Simulation summary

compound; space group; case; experiment; theory; remark; result
Rh; Fm-3m; -; a = 3.8 Å (fcc); SCAN; -; lattice constant a 3.786 Å
Na₂Zn₃(SeO₃)₄; C2/c; -; -; PBE; -; calculated least direct gap 3.65 eV
K2FeGe3Se8; P21; -; band gap = 1.95 eV (monoclinic); HSE06; -; calculated least direct gap 2.33 eV
TlAsS2; P21/c; -; -; BEEF-vdW; -; formation energy -0.32 eV per atom
double hexagonal close-packed lanthanum; -; -; -; RPBE; -; spin moment of La 0.00 μB
RbCu₂VS₄; Ama2; -; band gap = 1.45 eV (optical measurement); HSE06; -; calculated least direct gap 2.27 eV
iridarsenite (iridium diarsenide); -; -; -; AM05; -; formation energy -0.49 eV per atom
gamma-copper(I) iodide; -; r2SCAN+rVV10 optimized structure; band gap = 3.1 eV (γ, direct); HISS; -; calculated least direct gap 3.23 eV
α-tungsten hexachloride; -; -; formation enthalpy = -602.5 kJ/mol (298 K); PBE0; -; formation energy -0.89 eV per atom
alpha-beryllium sulfate; -; -; a = 4.493, c = 6.894 Å (tetragonal); vdW-DF2; -; "lattice constant a 4.549 Å; lattice constant c 7.011 Å"
orthorhombic potassium thioantimonate; -; -; highest zone-centre phonon = 390 cm⁻¹ (powder, Raman); BEEF-vdW; without LO-TO splitting; highest zone-center phonon 358 cm⁻¹
AgVO₂(IO₃)₂; Pccn; r2SCAN-optimized structure; -; mBJ; -; calculated band gap 1.07 eV
rhombohedral B4C; R-3m; -; formation enthalpy = -71 kJ/mol (298 K); r2SCAN0; -; formation energy -0.05 eV per atom
B2 TiFe; -; -; volume = 13.18 Å³/atom (diffraction); r2SCAN+rVV10; -; volume 12.6 Å³ per atom
cubic cesium tin chloride; Pm3̄m; -; band gap = 2.83 eV (cubic perovskite, powder, 300 K, UV-visible diffuse reflectance); HSE06, corrected for spin-orbit coupling; -; calculated least direct gap 1.07 eV
ZrCl₄ (zirconium tetrachloride); P2/c; -; -; vdW-DF2; -; calculated band gap 3.42 eV
fangite (Tl₃AsS₄); -; -; a = 8.894, b = 10.855, c = 9.079 Å (diffraction, on the paper's own axes); LDA; -; "lattice constant a 8.629 Å; lattice constant b 10.440 Å; lattice constant c 8.872 Å"
MnIrSn; F-43m; -; -; BEEF-vdW; -; spin moment of Mn 3.72 μB
CsLu₇S₁₁; Cmce; -; a = 15.228, b = 13.357, c = 18.777 Å (293 K, diffraction, on the paper's own axes); r2SCAN; -; "lattice constant a 15.302 Å; lattice constant b 13.394 Å; lattice constant c 18.831 Å"
Tl-2212 (Tl-2212); -; -; a = 3.86, c = 29.39 Å (Bi2212 type); r2SCAN; -; "lattice constant a 3.849 Å; lattice constant c 29.969 Å"
Ba6SbB3S12; P21/c; -; -; HSE06+D3; -; calculated band gap 3.28 eV
zircon-type lutetium phosphate; I4₁/amd; -; band gap = 8.3 eV; PBE; -; calculated least direct gap 5.83 eV
zinc-blende silicon carbide; -; -; "longitudinal speed of sound = 11.2 km/s (cubic), Debye temperature = 1200 K (3C, quoted as acoustic-phonon Debye temperature, approximate); SiC (phase not stated): transverse speed of sound = 7.27 km/s (approximate)"; RPBE; -; "longitudinal speed of sound 12.0 km/s; transverse speed of sound 7.65 km/s; Debye temperature 1128 K"
Na₇Co₂O₆; C2/c; r2SCAN-optimized structure; -; r2SCAN with its own U and V; -; spin moment of Co 2.75 μB
SrSn₂Se₄; Fdd2; -; volume = 28.99 Å³/atom (293 K, diffraction); PBE+D3; it relaxed far from the starting structure; volume 29.1 Å³ per atom
C14 ScFe₂; -; -; ScFe2 (Fd-3m): volume = 14.53 Å³/atom (diffraction); vdW-DF-cx; -; volume 13.4 Å³ per atom
Pb₄V₂O₄(Se₂O₅)(SeO₃)₄; Fdd2; -; -; optB88-vdW; -; formation energy -1.41 eV per atom
pyrite iron disulfide; Pa3̄; -; volume = 13.24 Å³/atom (diffraction); B3LYP; -; volume 14.2 Å³ per atom
Ga₂SnGeS₆; Fdd2; -; a = 7.229, b = 45.366, c = 11.607 Å (298 K, diffraction, on the paper's own axes); SCAN; -; "lattice constant a 7.219 Å; lattice constant b 45.584 Å; lattice constant c 11.797 Å"
M-type hexaferrite BaFe₁₂O₁₉; -; -; ordered moment = 4.27 μB (single crystal, for Fe, 4 K, single-crystal neutron diffraction); BLYP; -; "spin moment of Fe 3.56 μB; spin moment of O 0.43 μB"
beta-uranium trioxide; -; -; band gap = 2.17 eV (experimental value quoted from Idriss); HSE06+D3; it relaxed far from the starting structure; calculated band gap 3.31 eV
rhombohedral bismuth; R3̄m; -; shear modulus = 12.2 GPa (polycrystal, 298 K), Young's modulus = 31.716 GPa (polycrystal), Poisson's ratio = 0.33 (isotropic), C11 = 63.39 GPa (290 K, ultrasonic pulse echo overlap), C12 = 24.52 GPa (290 K, ultrasonic pulse echo overlap), C13 = 25.4 GPa (4.2 K, ultrasonic pulse echo); PBEsol; -; "isotropic shear modulus 17.9 GPa; isotropic Young's modulus 46.7 GPa; isotropic Poisson's ratio 0.303; elastic constant C11 82.0 GPa; elastic constant C12 26.5 GPa; elastic constant C13 27.7 GPa"